First-principles data

compound; symmetry; system; method; remark; V/N [Å³ per atom]; observed
O2Zr; P4_2/nmc; (110) plane strained biaxially by +2%; rigid-ion Morse (force field); doubtful; 11; unstrained O2Zr (P42/nmc): volume 11.13 Å³/atom (diffraction)
Hf2W; Cmmm; -1.2% uniaxial strain along [010]; PET-MAD-S 1.6 (machine-learned potential); -; 20; -
CuGaO8W2; C2/c; -; PET-OMat-S (machine-learned potential); -; 11; -
Al2Ga2NP3; P1; -; GFN1-xTB (tight binding); -; 19; -
HfLuMg6; P-6m2; -; PBE; -; 23; -
S5Ta2; Cmmm; -; MACE-MPA-0 (machine-learned potential); -; 25; -
HgPbSeTe; P3m1; -; r2SCAN; -; 37; -
CoPtSi; P3m1; -; PBE; -; 13; -